DFT results

InGaO3 in R3c, no. 161 by SevenNet-l3i5 (machine-learned potential) => heat of formation -1.67 eV atom⁻¹
tin disulfide, two-dimensional crystal by r²SCAN (remark: doubtful: it includes the strain energy of another functional's geometry) => heat of formation -0.48 eV atom⁻¹
SnBiSbTe4, two-dimensional crystal by r²SCAN+rVV10 (remark: doubtful: it includes the strain energy of another functional's geometry) => heat of formation -0.17 eV atom⁻¹
Mn2CuCoSn2 in P-6m2, no. 187 by GGA-PBEsol (remark: doubtful: it includes the strain energy of another functional's geometry) => heat of formation 0.09 eV atom⁻¹
Al6SnAu in P4/mmm, no. 123, (1,1) superlattice by rSCAN (remark: doubtful: it includes the strain energy of another functional's geometry) => heat of formation 0.07 eV atom⁻¹
HfZrSn2O8 in P21, 2 + 2 superlattice by r²SCAN => heat of formation -2.83 eV atom⁻¹
LaScLu2O6 in P3m1, no. 156, (1,1) superlattice by MACE-MPA-0 (machine-learned potential) => heat of formation -3.60 eV atom⁻¹
Na2Sb2S3Te in Cm by PET-OMat-S (machine-learned potential) => heat of formation -0.59 eV atom⁻¹
NbWSeSTe2 in P3m1, no. 156, (2,2) superlattice by GGA-PBE (remark: doubtful: it includes the strain energy of another functional's geometry) => heat of formation -0.49 eV atom⁻¹
Ag2CoSn in Pm, no. 6 by DFT-LDA (remark: doubtful: it includes the strain energy of another functional's geometry) => heat of formation 0.17 eV atom⁻¹
HCdOCl in P63mc, no. 186 by GGA-PBE (remark: doubtful: it includes the strain energy of another functional's geometry) => heat of formation -1.09 eV atom⁻¹; vs lab value: formation enthalpy = -498 kJ/mol (powder, 298 K, observed value from the National Bureau of Standards thermochemical tables)
Pd2PbGe in Pmn21, no. 31 by PET-OMat-S (machine-learned potential) => heat of formation -0.35 eV atom⁻¹